First-principles data

Formula, Space group, System, Method, Remark, Result, measured
Ge5S3Te2, Immm, -, PET-MAD-S 1.6 (machine-learned potential), -, wavenumber of the lowest-lying optical phonon at the Brillouin zone centre (negative if imaginary) -157.0 cm⁻¹, -
Zn5SeTe4, I-4m2, -, CAM-B3LYP, -, wavenumber of the lowest-lying optical phonon at the Brillouin zone centre (negative if imaginary) 47.98 cm⁻¹, -
COTe, R3m, at 0.5 GPa, r2SCAN+D3(BJ), -, wavenumber of the lowest-lying optical phonon at the Brillouin zone centre (negative if imaginary) 88.11 cm⁻¹, -
S2As2O9, P21/c, at 1 GPa, rVV10, -, wavenumber of the lowest-lying optical phonon at the Brillouin zone centre (negative if imaginary) 30.05 cm⁻¹, -
ZrNi2Cd3, P6/mmm, -, PET-OMat-S (machine-learned potential), -, wavenumber of the lowest-lying optical phonon at the Brillouin zone centre (negative if imaginary) -55.40 cm⁻¹, -
Nb2MoGe2, P4/mbm, -, DFT-PBEsol, -, wavenumber of the lowest-lying optical phonon at the Brillouin zone centre (negative if imaginary) 97.94 cm⁻¹, -
La4TaAs2Te, P2/m, -, DFT-HSE06, "doubtful: the run may have ended in a false, metastable or unconverged electronic or spin state", wavenumber of the lowest-lying optical phonon at the Brillouin zone centre (negative if imaginary) -64.80 cm⁻¹, -
In2LaPt, Cmcm, -, DFT-HSE06, -, wavenumber of the lowest-lying optical phonon at the Brillouin zone centre (negative if imaginary) 67.81 cm⁻¹, -
MnNi7, P-6m2, -, MACE-MPA-0 (machine-learned potential), -, wavenumber of the lowest-lying optical phonon at the Brillouin zone centre (negative if imaginary) 129.0 cm⁻¹, -
CaTiNb2O8, I-4m2, -, MACE-MPA-0 (machine-learned potential), -, wavenumber of the lowest-lying optical phonon at the Brillouin zone centre (negative if imaginary) -201.8 cm⁻¹, -
Ta2V2NbCr7Mo4, I-42m, -, SevenNet-l3i5 (machine-learned potential), -, wavenumber of the lowest-lying optical phonon at the Brillouin zone centre (negative if imaginary) 89.62 cm⁻¹, -
Cd2GeTe4, I-42m, -, MACE-MPA-0 (machine-learned potential), -, wavenumber of the lowest-lying optical phonon at the Brillouin zone centre (negative if imaginary) 38.89 cm⁻¹, -
Ag5Ni4, I4/mmm, -, EAM (force field), -, wavenumber of the lowest-lying optical phonon at the Brillouin zone centre (negative if imaginary) 47.80 cm⁻¹, -
K2AuCuSe2, C2/m, -, SG4, -, wavenumber of the lowest-lying optical phonon at the Brillouin zone centre (negative if imaginary) 23.60 cm⁻¹, -
Ge7Si2C3, Cm, -, MACE-MPA-0 (machine-learned potential), -, wavenumber of the lowest-lying optical phonon at the Brillouin zone centre (negative if imaginary) 77.31 cm⁻¹, -
TaMoRuCo5, Pmm2, -, SevenNet-0 (machine-learned potential), -, wavenumber of the lowest-lying optical phonon at the Brillouin zone centre (negative if imaginary) 68.78 cm⁻¹, -
Hf2NbMn3, R-3m, -, DFT-PBEsol, -, wavenumber of the lowest-lying optical phonon at the Brillouin zone centre (negative if imaginary) 110.3 cm⁻¹, -
InAl4N5, Imm2, -, DFT-PBEsol, -, wavenumber of the lowest-lying optical phonon at the Brillouin zone centre (negative if imaginary) 122.5 cm⁻¹; average high-frequency dielectric constant 5.199; directionally averaged long-wavelength refractive index 2.280, "Al0.8In0.2N (alloy, P63mc): electronic permittivity 4.57 (film, in the basal plane, 300 K, spectroscopic ellipsometry)"
ZnTiN2, P3m1, -, PET-OMat-S (machine-learned potential), -, wavenumber of the lowest-lying optical phonon at the Brillouin zone centre (negative if imaginary) -86.99 cm⁻¹, -
HgCd2S2Se, P3m1, -, MACE-MPA-0 (machine-learned potential), -, wavenumber of the lowest-lying optical phonon at the Brillouin zone centre (negative if imaginary) 25.14 cm⁻¹, -
InGaAlSb3, Cm, -1.5% uniaxial strain along [001], SevenNet-0 (machine-learned potential), -, wavenumber of the lowest-lying optical phonon at the Brillouin zone centre (negative if imaginary) 48.93 cm⁻¹, -
HgMnSSe, Cm, -, SevenNet-l3i5 (machine-learned potential), -, wavenumber of the lowest-lying optical phonon at the Brillouin zone centre (negative if imaginary) 17.63 cm⁻¹, -
TaNb3C4, Pm-3m, -, PET-MAD-S 1.6 (machine-learned potential), -, wavenumber of the lowest-lying optical phonon at the Brillouin zone centre (negative if imaginary) -76.36 cm⁻¹, -
Si4Ge3Sn, Pmm2, -, DFT-r2SCAN, -, wavenumber of the lowest-lying optical phonon at the Brillouin zone centre (negative if imaginary) 78.03 cm⁻¹, -
AgScS2, P3m1, -, DFT-PBEsol, -, wavenumber of the lowest-lying optical phonon at the Brillouin zone centre (negative if imaginary) 60.40 cm⁻¹; average high-frequency dielectric constant 8.920; directionally averaged long-wavelength refractive index 2.987, -
C6H16ClIN2Zn, C2/c, at 3 GPa, SevenNet-l3i5+D3(BJ) (machine-learned potential), -, wavenumber of the lowest-lying optical phonon at the Brillouin zone centre (negative if imaginary) 25.06 cm⁻¹, -
InB7P6As2, P3m1, -, MACE-MPA-0 (machine-learned potential), -, wavenumber of the lowest-lying optical phonon at the Brillouin zone centre (negative if imaginary) 23.26 cm⁻¹, -
PbSnSTe, P21/m, -, PET-OMAD-S (machine-learned potential), -, wavenumber of the lowest-lying optical phonon at the Brillouin zone centre (negative if imaginary) 37.44 cm⁻¹, -
BeAl2P2, P63/mmc, -, DFT-PBEsol, -, wavenumber of the lowest-lying optical phonon at the Brillouin zone centre (negative if imaginary) 11.61 cm⁻¹, -
TiFe2Zn, P4/mmm, -, DFT-PBEsol, doubtful, wavenumber of the lowest-lying optical phonon at the Brillouin zone centre (negative if imaginary) 168.7 cm⁻¹, -
Al3NiPt, P3m1, -, DFT-HSE06, -, wavenumber of the lowest-lying optical phonon at the Brillouin zone centre (negative if imaginary) 154.0 cm⁻¹, -
Sc4SbS2, Cmcm, -, PET-OMAD-S (machine-learned potential), -, wavenumber of the lowest-lying optical phonon at the Brillouin zone centre (negative if imaginary) 52.84 cm⁻¹, -